Calculated properties

Crystal	Symmetry	Case	Theory	Remark	Result	measured
tetragonal Fe2AgAl3	P4/mmm	-	HSE06 hybrid DFT	-	theoretical band gap 0.00 eV	-
cubic CrMn2Ru	Fm-3m	-	WC	doubtful	magnetic moment 1.03 μB per atom	-
tetragonal BaAuSi3	I4mm	-	mBEEF	-	formation energy -0.35 eV per atom	-
orthorhombic LaNiAl2	Cmcm	-	DFT (PBEsol)	-	elastic Debye temperature 347.9 K	-
tetragonal TiCoPtGa	I-4m2	-	HSE06 hybrid DFT	-	elastic constant C33 350.6 GPa; elastic constant C44 100.5 GPa; Poisson's ratio (Hill average) 0.297	-
tetragonal Y3Ru2Au	P4/mmm	-	PET-OMat-S (machine-learned potential)	-	volume 20.9 Å³ per atom	-
triclinic Zn2Ge2P2SbAs	P1	+2.4% biaxial strain in the (001) plane, other dimensions held	DFT-LDA	-	energy relative to the unstrained cell 12.87 meV/atom; mean in-plane stress, positive in tension 3.705 GPa	-
rhombohedral MgVI4	R-3m	+3.6% uniaxial strain along [11-20]	DFT-LDA	-	volume 30.6 Å³ per atom	-
monoclinic SrCuYSe3	P21/m	-	PET-OMAD-S+D3(BJ) (machine-learned potential)	-	shear modulus (Hill average) 31.92 GPa; Young's modulus (Hill average) 80.15 GPa; Poisson's ratio (Hill average) 0.256; longitudinal speed of sound in a polycrystal 4.143 km/s; transverse speed of sound in a polycrystal 2.374 km/s; elastic Debye temperature 274.9 K	-
trigonal SrCaAu2Al2	P-3m1	-	r2SCAN meta-GGA	-	formation energy -0.66 eV per atom	-
orthorhombic Ba3SSe2	Immm	-	r2SCAN meta-GGA	-	volume 35.5 Å³ per atom	-
La2Sn2S3OCl2	Pm	on the lattice of La2Pb2S3OCl2	r2SCAN meta-GGA	-	lowest optical phonon at the zone centre (negative if imaginary) 31.91 cm⁻¹; mean electronic relative permittivity 4.554; long-wavelength refractive index (mean over directions) 2.134	-
ScLaAl2Si2	P-3m1	-	DFT (PBEsol)	-	density of states within about 0.2 eV of the Fermi level 0.317 states/eV per atom; shear modulus (Hill average) 58.59 GPa; Young's modulus (Hill average) 143.4 GPa; elastic constant C11 191.1 GPa; elastic constant C12 73.48 GPa; elastic constant C13 49.28 GPa	-
monoclinic Al2SSe2	C2/m	-	DFT (PBEsol)	doubtful	mean electronic relative permittivity 8.221; mean lattice thermal conductivity at 300 K 1.560 W/(m K); mean lattice thermal conductivity at 300 K with a single isotope of each element 1.565 W/(m K); long-wavelength refractive index (mean over directions) 2.867	-
orthorhombic SrIn2O4	Pnma	+0.8% biaxial strain in the (001) plane	r2SCAN meta-GGA	-	volume 13.4 Å³ per atom	unstrained SrIn2O4 (Pnma): volume 13.10 Å³/atom (diffraction)
CsHS3	P21	-	HSE06 hybrid DFT	-	formation energy -0.52 eV per atom	-
tetragonal FeCo4	I4/m	-	SevenNet-0 (machine-learned potential)	-	volume 11.0 Å³ per atom	-
orthorhombic ICl	Cmcm	-	PET-OMat-S+D3(BJ) (machine-learned potential)	doubtful: it relaxed to a cell whose proportions differ from the given one's by over 8%	lowest optical phonon at the zone centre (negative if imaginary) 47.85 cm⁻¹	-
rhombohedral SnGe4Se4Te	R3m	-1.5% biaxial strain in the (0001) plane	DFT-LDA	doubtful: it relaxed to a cell whose proportions differ from the given one's by over 8%	energy relative to the unstrained cell 3.466 meV/atom; mean in-plane stress, positive in tension -1.611 GPa	-
tetragonal NbAu2	I4/mmm	-	OFR2	-	density of states within about 0.2 eV of the Fermi level 0.601 states/eV per atom; mean Fermi velocity 6.994 10⁵ m/s	-
triclinic Fr2AgAu5S4	P-1	-	BEEF-vdW	-	hole mass (harmonic mean over directions) 0.737 m_e	-
half-Heusler VCoGe	-	-	DFT (PBEsol)	-	shear modulus (Hill average) 95.84 GPa; Young's modulus (Hill average) 247.4 GPa; elastic constant C11 318.9 GPa; elastic constant C12 135.8 GPa; elastic constant C44 98.82 GPa	-
monoclinic MgCd2Zn3S6	Cm	-	r2SCAN meta-GGA	-	volume 21.9 Å³ per atom	-
trigonal CaSn2Se3	P-3m1	-	PET-OMAD-S (machine-learned potential)	without LO-TO splitting	highest zone-center phonon 208 cm⁻¹	-